With RPBE, we obtain for LiCa2Si2 in C2/m (compare: mixture) a V$_{RPBE}$ of 23.24 A^3/atom and a ΔE$_{f}$ (RPBE) of -0.403 eV atom⁻¹.
Calculations on Sc$_{2}$Ni$_{12}$P$_{7}$ in P-6, No. 174 (compare: mixture) with RPBE yield a V$_{RPBE}$ of 12.31 A^3/atom and a ΔE$_{f}$ (RPBE) of -0.717 eV atom⁻¹. Experimentally, Sc2Ni12P7 (P-6) has a volume of 12.20 Å³/atom (295 K, diffraction).
Calculations on TiCoPt in Cmcm (compare: mixture) with RPBE yield a V$_{RPBE}$ of 14.08 A^3/atom, a ΔE$_{f}$ (RPBE) of -0.616 eV atom⁻¹ and a maximum atomic moment m$_{max}$ at the RPBE level of 0.00 μ_B.
Calculations on orthorhombic PtSi (compare: elements) with RPBE yield a V$_{RPBE}$ of 15.62 A^3/atom and a ΔE$_{f}$ (RPBE) of -0.644 eV atom⁻¹. As measured, it has a volume of 14.95 Å³/atom (diffraction) and a formation enthalpy of -120 kJ/mol (298.15 K).
With RPBE, we obtain for LaMoO$_{4}$ in C2/c, No. 15 (compare: mixture) a V$_{RPBE}$ of 14.99 A^3/atom, a ΔE$_{f}$ (RPBE) of -2.493 eV atom⁻¹ and a maximum atomic moment m$_{max}$ at the RPBE level of 0.41 μ_B.
With RPBE, we obtain for TiGeO$_{4}$ in I4$_{1}$md, No. 109 (compare: mixture) a V$_{RPBE}$ of 10.48 A^3/atom and a ΔE$_{f}$ (RPBE) of -2.072 eV atom⁻¹.
Calculations on Zr$_{2}$Ta$_{3}$Ge$_{4}$ in P2$_{1}$/c, No. 14 (compare: elements) with RPBE yield a V$_{RPBE}$ of 17.97 A^3/atom and a ΔE$_{f}$ (RPBE) of -0.581 eV atom⁻¹.
With RPBE, we obtain for Ga$_{2}$GeSe in I-42d, No. 122 (compare: mixture) a V$_{RPBE}$ of 25.81 A^3/atom and a ΔE$_{f}$ (RPBE) of -0.283 eV atom⁻¹.
With RPBE, we obtain for Hf$_{5}$TaOs$_{4}$ in P4/mmm, No. 123 (compare: mixture) a V$_{RPBE}$ of 18.20 A^3/atom and a ΔE$_{f}$ (RPBE) of -0.497 eV atom⁻¹.